## hexagonal CaAgP (P6_3/mmc)
DFT (r2SCAN) results
volume per atom: 21 Å^3/atom
lab value: CaAgP (P-62m): volume 19.93 Å³/atom (diffraction)

## tetragonal Sc3PdC (I4/mcm)
MACE-MPA-0 (machine-learned potential) results
volume per atom: 18 Å^3/atom

## monoclinic La3Tl3S3TeSe2 (Cm)
PET-OMat-S (machine-learned potential) results
volume per atom: 32 Å^3/atom

## orthorhombic WRu2Cu (Pmmm)
hybrid DFT (HSE06) results
volume per atom: 14 Å^3/atom

## CdHgS2 (R3m)
Stillinger-Weber (force field) results
volume per atom: 25 Å^3/atom

## monoclinic TeOS (P2_1/m)
rVV10 results
volume per atom: 19 Å^3/atom

## tetragonal La2Cu (I4/mcm)
DFT (r2SCAN) results
volume per atom: 29 Å^3/atom

## tetragonal SrMg6InGa (P4mm)
hybrid DFT (HSE06) results
volume per atom: 25 Å^3/atom

## tetragonal LaTiNi2Zn (I-4m2)
SevenNet-l3i5 (machine-learned potential) results
volume per atom: 18 Å^3/atom

## hexagonal Co2Si (P6_3/mmc)
hybrid DFT (HSE06) results
volume per atom: 10 Å^3/atom
lab value: Co2Si (Pnma): volume 10.89 Å³/atom (diffraction)

## MgCd3Te4 (P3m1), +2% uniaxial strain along [1-100]
hybrid DFT (HSE06) results
volume per atom: 35 Å^3/atom

## rhombohedral Al2B3N5 (R3m)
PET-MAD-S 1.6 (machine-learned potential) results
volume per atom: 8 Å^3/atom

## 2H-MoTe2, +2% biaxial strain in the (0001) plane
rev-vdW-DF2 results
volume per atom: 26 Å^3/atom
lab value: unstrained MoTe2 (P63/mmc): volume 24.96 Å³/atom (diffraction)

## monoclinic TiMoReS6 (Cm)
r²SCAN+rVV10 results
volume per atom: 18 Å^3/atom

## trigonal MgHg5S2Te4 (P3m1)
DFT (r2SCAN) results
volume per atom: 32 Å^3/atom

## tetragonal PbO2 (I4_1/amd)
DFT (r2SCAN) results
volume per atom: 16 Å^3/atom
lab value: PbO2 (P42/mnm): volume 13.87 Å³/atom (diffraction)